[GW (G0W0@PBE)] stannic iodide (P-43m): computed E_gap = 2.53 eV; vs experimental value: SnI4 (Pa-3): optical gap = 2.6 eV (film, UV-vis absorption)
[optB88-vdW] ordered Hf0.5Ti0.5O2 (C2), +1% biaxial strain in the (001) plane: elastic strain energy = 1.786 meV/atom, average in-plane stress (tensile positive) = 2.240 GPa
[rev-vdW-DF2] Mo2STe7W2 (Pm): ΔHf = -0.24 eV atom⁻¹
[PBE] LaTiO3 (P3m1): electronic DOS in a window of about ±0.2 eV centered on the Fermi energy = 0.462 states/eV per atom, spin polarization P close to the Fermi level = 99.21 %, largest on-site spin moment = 0.916 Bohr magnetons; vs experimental value: LaTiO3 (Pnma): ordered moment = 0.45 μB (for Ti, 10 K, G-type antiferromagnet, powder neutron diffraction)
[MACE-MPA-0+D3(BJ) (machine-learned potential)] rhombohedral Ba2BiO6Ta: ΔHf = -2.77 eV atom⁻¹
[MACE-MPA-0 (machine-learned potential)] Fe2GeO6Sr (P4/mmm), at 2 GPa: volume per atom = 11.6 Å³/atom
[rev-vdW-DF2] BaHf2O6Sr (P4/mmm), P4/mmm order with 33% unlike pairs: computed E_gap = 3.70 eV
[PBE] GeSeSn2Te2 (P-3m1), +1.2% shear strain between [0001] and [1-100]: elastic strain energy = 0.627 meV/atom, shear stress σs = 0.575 GPa
[GLLB-SC] BaSrTi2O6 (I4mm), +4.5% uniaxial strain along [100]: conduction-band effective mass = 0.78 m0
[r²SCAN] Ba2ZrPbO6 (P4/mmm), +2% uniaxial strain along [001], other dimensions held: conduction-band effective mass = 0.21 m0
[LDA] 1T-HfS2 (P-3m1): computed E_gap = 0.68 eV; vs experimental value: band gap = 1.96 eV
[Stillinger-Weber (force field)] Hg4S2SeTe (R3m): K0 = 55 GPa
[SevenNet-l3i5 (machine-learned potential)] CSi9 (Imm2), +4.5% shear strain between [001] and [010]: elastic strain energy = 6.925 meV/atom, shear stress σs = 2.676 GPa
[MACE-MPA-0 (machine-learned potential)] Cd4S3Se3Zn2 (P-3m1) (remark: without LO-TO splitting): highest-frequency Γ mode without LO–TO splitting = 243 cm^-1
[rev-vdW-DF2] As2B3P (Imm2), +2.4% biaxial strain in the (100) plane, other dimensions held: elastic strain energy = 16.80 meV/atom, average in-plane stress (tensile positive) = 8.072 GPa
[SevenNet-l3i5 (machine-learned potential)] rutile-type zirconium(IV) oxide (P42/mnm): ΔHf = -3.29 eV atom⁻¹; vs experimental value: ZrO2 (monoclinic, P21/c): formation enthalpy = -1100.6 kJ/mol (298 K)
[CHGNet 0.3.0 (machine-learned potential)] LaO4ScZn (I4mm): volume per atom = 12.9 Å³/atom
[PBEsol] CaO6SrZr2 (I-42m): conduction-band effective mass = 0.91 m0
[GLLB-SC] rubidium hexafluoroarsenate(V) (R-3), -2.4% uniaxial strain along [0001]: computed direct gap Eg,dir = 8.964 eV
[LAK] rhombohedral lanthanum aluminium oxide (R-3c) (remark: doubtful: it includes the strain energy of another functional's geometry): ΔHf = -3.66 eV atom⁻¹; vs experimental value: formation enthalpy = -1801.6 kJ/mol, or -3.7345 eV/atom (perovskite, 298 K)
[r²SCAN] CuGeIn2O6 (P-6m2), +2.4% biaxial strain in the (0001) plane, other dimensions held: electronic DOS in a window of about ±0.2 eV centered on the Fermi energy = 0.075 states/eV per atom, spin polarization P close to the Fermi level = -53.73 %, largest on-site spin moment = 0.710 Bohr magnetons, elastic strain energy = 14.64 meV/atom, average in-plane stress (tensile positive) = 8.304 GPa
[MACE-MPA-0+D3(BJ) (machine-learned potential)] MgO8Sn7 (I4mm): single-crystal elastic constant C44 = 18.51 GPa, Poisson's ratio from the Hill-averaged bulk and shear moduli = 0.330
[LDA] C4ScTi3 (Cmmm), -3% biaxial strain in the (010) plane: electronic DOS in a window of about ±0.2 eV centered on the Fermi energy = 0.249 states/eV per atom
[MACE-MPA-0 (machine-learned potential)] Mg4O8SiTi (F-43m): K0 = 161 GPa
[HSE06@PBE] argentic oxide (P21/c), +0.8% biaxial strain in the (001) plane (remark: doubtful: the step to a band edge, which was taken from another method's bands, may not hold here): computed E_gap = 0.62 eV; vs experimental value: unstrained AgO (P21/c): band gap = 1.0 eV (lower end of a quoted experimental range)
[revPBE+D3(BJ)] ordered AlSe0.5S0.5 (P-6m2), +2.25% biaxial strain in the (0001) plane, other dimensions held: elastic strain energy = 9.396 meV/atom, average in-plane stress (tensile positive) = 2.924 GPa
[MACE-MPA-0 (machine-learned potential)] GeN2OSi (Cm): volume per atom = 13.1 Å³/atom
[TPSS] B1 hafnium(III) nitride (remark: doubtful: it includes the strain energy of another functional's geometry): ΔE relative to P63/mmc = -16.86 meV/atom
[rSCAN] HfSi4TiV2 (R3m) (remark: doubtful: it includes the strain energy of another functional's geometry): ΔHf = -0.33 eV atom⁻¹
[PBE+D3] Ge2N2O (Imm2), +3% uniaxial strain along [010]: conduction-band effective mass = 0.34 m0
[PET-OMat-S (machine-learned potential)] ordered Mg0.5Zn0.5O (R3m), +1.2% uniaxial strain along [11-20]: elastic strain energy = 0.694 meV/atom, tension-positive uniaxial stress = 1.512 GPa
[HSE03] MoSnTe4, ultrathin sheet (remark: doubtful: this k-mesh is coarse for a metal): work function φ = 4.49 eV